{"formula": "ordered Li3As0.5Sb0.5", "sg": "P-6m2, #187", "xc": "GGA-PBEsol", "static dielectric constant": 12.7}
{"formula": "K2Li2SeTe", "sg": "P4mm, #99", "xc": "GGA-PBEsol", "static dielectric constant": 8.7}
{"formula": "Na2La4Ta2S11O", "sg": "P1, #1", "xc": "GGA-PBEsol", "static dielectric constant": 28.2}
{"formula": "K2HgSiSe4", "sg": "I-42m, #121", "case": "under uniaxial strain of +2.4% in the [001] direction, other dimensions fixed", "xc": "GGA-PBEsol", "static dielectric constant": 11.8}
{"formula": "Zn3CdO2S2", "sg": "C2, #5", "xc": "r²SCAN", "static dielectric constant": 10.2}
{"formula": "CsSiSe3", "sg": "P-1, #2", "xc": "GGA-PBEsol", "static dielectric constant": 11.6}
{"formula": "Cd2Zn3S3Se2", "sg": "Imm2, #44", "case": "+1% equibiaxial strain in (010)", "xc": "GGA-PBEsol", "remark": "doubtful", "static dielectric constant": 10.3}
{"formula": "Cd5STe4", "sg": "I-4", "xc": "r²SCAN", "remark": "doubtful", "static dielectric constant": 10.7}
{"formula": "SbInS3", "sg": "R3c, #161", "xc": "r²SCAN", "static dielectric constant": 21.7}
{"formula": "chalcopyrite ZnSiP2", "sg": "I-42d", "lab value": "static permittivity = 11.52 (average over crystal directions)", "xc": "r2SCAN+D3(BJ)-ATM", "static dielectric constant": 11.2}
{"formula": "YGaAl2N4", "sg": "Pmm2, #25", "case": "under uniaxial strain of +3.6% in the [010] direction, other dimensions fixed", "xc": "r²SCAN", "static dielectric constant": 11.2}
{"formula": "CsTaOBr2Cl2", "sg": "C2, #5", "xc": "r²SCAN", "static dielectric constant": 7.1}
{"formula": "Bi2ScAlO6", "sg": "R3, #146", "xc": "GGA-PBEsol", "static dielectric constant": 44.6}
{"formula": "lead(II) titanate", "sg": "Imma, #74", "lab value": "PbTiO3 (perovskite, P4mm): static permittivity = 190 (practical ceramic, possibly modified)", "xc": "PBEsol+U", "static dielectric constant": 79.9}
{"formula": "dipotassium peroxide", "sg": "P6_3/mmc, #194", "xc": "LDA", "static dielectric constant": 8.7}
{"formula": "ordered In0.2Al0.8Sb", "sg": "Imm2, #44", "xc": "r²SCAN", "static dielectric constant": 12.4}
{"formula": "LiHTe", "sg": "Ama2", "xc": "LDA", "static dielectric constant": 5.9}
{"formula": "LaBiO4", "sg": "I4_1/a, #88", "xc": "r2SCAN+D3(BJ)", "static dielectric constant": 40.1}
{"formula": "MgTiIrGa", "sg": "F-43m, #216", "xc": "GGA-PBEsol", "remark": "doubtful", "static dielectric constant": 37.2}
{"formula": "CdMgZn3S2Te3", "sg": "Cm, #8", "xc": "GGA-PBEsol", "remark": "doubtful", "static dielectric constant": 10.3}
{"formula": "NaAg2InCl6", "sg": "R3, #146", "case": "-1.5% equibiaxial strain in (0001)", "xc": "GGA-PBEsol", "static dielectric constant": 8.7}
{"formula": "Ba2ScO3Cl", "sg": "P4/nmm", "xc": "GGA-PBEsol", "static dielectric constant": 18.0}
{"formula": "BaCaHgF6", "sg": "Imm2", "xc": "r²SCAN", "static dielectric constant": 9.7}
{"formula": "Ba2BiSbO2Te3", "sg": "Cm, #8", "xc": "GGA-PBEsol", "remark": "doubtful", "static dielectric constant": 43.4}